Calculated properties

When Ag₂ZnSiSe₂S₂ (C2) is calculated with PET-MAD-S 1.6 (machine-learned potential), the mean atomic volume is 22 Å^3/atom.

We ran GGA-PBEsol on CdPb₅Se₃Te₃ (P3m1) and found that its mean atomic volume is 37 Å^3/atom.

We ran HSE06 hybrid DFT on beta-magnesium silver antimonide and found that its mean atomic volume is 22 Å^3/atom. In experiments on MgAgSb (I-4c2), the volume is 22.27 Å³/atom (diffraction).

We ran HSE06 hybrid DFT on MgRh₂ (Fd-3m) and found that its mean atomic volume is 16 Å^3/atom.

When TiTaCSi (Pmm2) is calculated with vdW-DF2, the mean atomic volume is 15 Å^3/atom.

We ran r2SCAN meta-GGA on In₃Al₂P₃As₂ (R3m) (at 6 GPa) and found that its mean atomic volume is 23 Å^3/atom.

We ran r2SCAN meta-GGA on TiSi3C4 (Pmm2) (-0.5% biaxial strain in the (001) plane) and found that its mean atomic volume is 11 Å^3/atom.

We ran PET-OMat-S (machine-learned potential) on InGa6P5As2 (R3m) and found that its mean atomic volume is 22 Å^3/atom.